First-principles data

Ta2MoGa in P4/mmm by PBEsol+DMFT => computed band gap 0.00 eV
Ca2SrWO6 in No. 12 by DFT-r2SCAN => computed band gap 3.32 eV
Rb2SrCd2S4 in No. 12 by DFT-HSE06 => computed band gap 2.77 eV
CdZnSSe in No. 25, -1.2% biaxial strain in the (001) plane by optPBE-vdW => computed band gap 0.80 eV [expt.: Cd0.5Zn0.5S0.5Se0.5 (wurtzite, P63mc): band gap = 2.45 eV (film, 300 K, optical transmission)]
AsTeS2 in No. 1 by evGW@r²SCAN => computed band gap 1.44 eV
BaPBiO6 in P312 by MS-PBEl => computed band gap 1.57 eV
Ti2TaCu3 in P2/m, on the lattice of Ti2TaAl3 by HSE12+SOC => computed band gap 0.00 eV
Mg2PbSiP4 in No. 82 by SCAN0 => computed band gap 2.44 eV
HgBe3S3Se in No. 160 by DD-r²SCANH => computed band gap 2.63 eV
Cs2AgInCl6 double perovskite in Fm-3m by PBEsol+D4 => computed band gap 0.76 eV
Sr3Ca3CoCu2Al3 in Cm by DFT-PBEsol => computed band gap 0.00 eV
MgNiTh2N4 in Pmm2, +3% shear strain between [001] and [100] by DFT-r2SCAN => computed band gap 0.00 eV